{"formula": "monoclinic Li2ZrO3", "sg": "C2/c", "measured": "smallest direct gap = 5.5 eV (powder, UV-vis diffuse reflectance)", "xc": "RPBE", "calculated bandgap energy [eV]": 4.0}
{"formula": "LiGaSe2", "sg": "Pna21", "case": "on the r2SCAN structure", "measured": "band gap = 3.34 eV (single crystal, 298 K)", "xc": "PBEsol-1/2", "calculated bandgap energy [eV]": 3.2}
{"formula": "TaCl4", "sg": "C2/m", "xc": "r2SCAN+rVV10, corrected for spin-orbit coupling", "calculated bandgap energy [eV]": 1.4}
{"formula": "xenotime yttrium orthophosphate", "sg": "I4₁/amd, No. 141", "case": "geometry optimized with r2SCAN", "measured": "band gap = 8.1 eV", "xc": "DD-r2SCANH with spin-orbit coupling", "calculated bandgap energy [eV]": 9.7}
{"formula": "AlBr3", "sg": "P21/c", "xc": "BEEF-vdW", "calculated bandgap energy [eV]": 4.1}
{"formula": "tetragonal mercury(I) fluoride (HgF)", "sg": "I4/mmm, No. 139", "xc": "DFT-HSE06", "calculated bandgap energy [eV]": 3.0}
{"formula": "defect chalcopyrite HgIn2Te4", "sg": "I-4", "measured": "band gap = 0.86 eV (defect chalcopyrite (uncertain), 298 K)", "xc": "PBE0", "calculated bandgap energy [eV]": 1.9}
{"formula": "topaz-OH (Al₂SiO₄(OH)₂)", "sg": "Pnma, No. 62", "xc": "optB86b-vdW", "calculated bandgap energy [eV]": 5.4}